DFT results

Formula & Space group & Case & Functional & Remark & Result & measured \\
\hline
CdPb3Te4 & Imma & under biaxial strain of -2.4% in the (100) plane & r²SCAN & - & cell volume per atom 31.9 Å^3/atom & - \\
SnZnNa2O4 & P-1 & - & MACE-MPA-0+D3(BJ) (machine-learned potential) & - & speed of sound (shear waves, polycrystal) 3.371 km/s; elastic Debye temperature θ_D 492.8 K & - \\
FeLa2LiO6 & R-3 & under biaxial strain of +2.4% in the (0001) plane & CHGNet 0.3.0 (machine-learned potential) & - & strain energy per atom 6.393 meV atom⁻¹; mean biaxial stress (tension positive) 3.676 GPa & - \\
PbHgSTe & P3m1 & on the lattice of CdHgSTe & optB88-vdW & - & near-Fermi-level density of states (DOS, window half-width ≈ 0.2 eV) 0.194 states/eV per atom; mean magnitude of the group velocity on the Fermi surface 2.802 10⁵ m/s & - \\
Ga4TeSeS2 & P3m1 & - & rVV10 & - & C33 37.73 GPa; C44 9.27 GPa & - \\
orthorhombic LuLaO3 & - & in the unit cell of LaInO3 & PBE & - & average electron effective mass 2.18 m₀ & - \\
Ti2CaSrO6 & I-42m & - & MS2 & doubtful & hole effective mass m_h* harmonically averaged over directions 1.914 m₀ & - \\
AlGaYN3 & Cm & +4.5% shear deformation between [001] and [100] & PBE & - & calculated E_g (direct) 2.474 eV & - \\
CdPbSe2 & P-6m2 & - & SCAN & - & near-Fermi-level density of states (DOS, window half-width ≈ 0.2 eV) 0.306 states/eV per atom & - \\
BiSbSeTe2 & - & ultrathin sheet, +1.5% in-plane uniaxial strain perpendicular to the shortest lattice vector & PBE0@PBE & - & calculated E_g (direct) 1.876 eV & - \\
ZnGeN2 & P-6m2 & - & LDA & - & cell volume per atom 12.3 Å^3/atom & ZnGeN2 (Pna21): volume = 11.40 Å³/atom (diffraction) \\
anatase TiO2 & I41/amd & under biaxial strain of -3% in the (110) plane, other dimensions fixed & PBEsol & - & average nearest-neighbor distance 1.893 angstrom; minimum distance from Ti to its nearest neighbors 1.893 angstrom; maximum distance from Ti to its first-shell neighbors 1.960 angstrom & - \\
antifluorite PbMg2 & - & - & PET-OMAD-S (machine-learned potential) & - & cell volume per atom 26.5 Å^3/atom & volume = 26.38 Å³/atom (293 K, diffraction) \\
MoTa3O8 & Immm & 20 GPa & PBEsol & doubtful & maximum spin magnetic moment on a single atom 0.868 μ_B & - \\
CaCu5-type Ir5Th & - & - & LDA & doubtful: it includes the strain energy of another functional's geometry & E_f -0.37 eV/atom & - \\
ordered NaMg0.5Hg0.5 & P63/mmc & - & RPBE & - & incompressibility 16 GPa & - \\
ZrTiSr2S6 & P4/mmm & - & PBEsol & - & density 3.712 g/cm3; average nearest-neighbor distance 2.576 angstrom; cell parameter a 4.853 angstrom; c-axis length 9.622 angstrom; S-site bond length averaged over the 2 nearest neighbours 2.420 angstrom & - \\
CoRu & R-3m & - & PBEsol & not the ground state & cell volume per atom 11.9 Å^3/atom & - \\
Mo4S7Se & Cm & - & r²SCAN+D3(BJ) & - & hole effective mass m_h* harmonically averaged over directions 0.753 m₀ & - \\
In2AsSb & P3m1 & +3% biaxial strain in the (0001) plane & HSE06 & - & calculated E_gap 0.00 eV & InAs0.50Sb0.50 (alloy, zinc blende, F-43m): band gap = 0.11 eV (film, 5 K, magneto-infrared transmission) \\
Ga4PAs3 & Cm & - & PBE+D3(BJ) & - & calculated E_gap 0.72 eV & Ga4PAs3 (alloy, F-43m): band gap = 1.72 eV (film, photoluminescence) \\
SbNbC2 & - & ultrathin sheet & PBEsol & doubtful & VBM depth below vacuum 5.89 eV & - \\
Sn6PAs3 & R-3m & at 1 GPa & PBEsol & doubtful & near-Fermi-level density of states (DOS, window half-width ≈ 0.2 eV) 0.288 states/eV per atom & - \\
CoNi2Cu & P-6m2 & on the lattice of CoAg2Cu & PBE & - & calculated E_gap 0.00 eV & - \\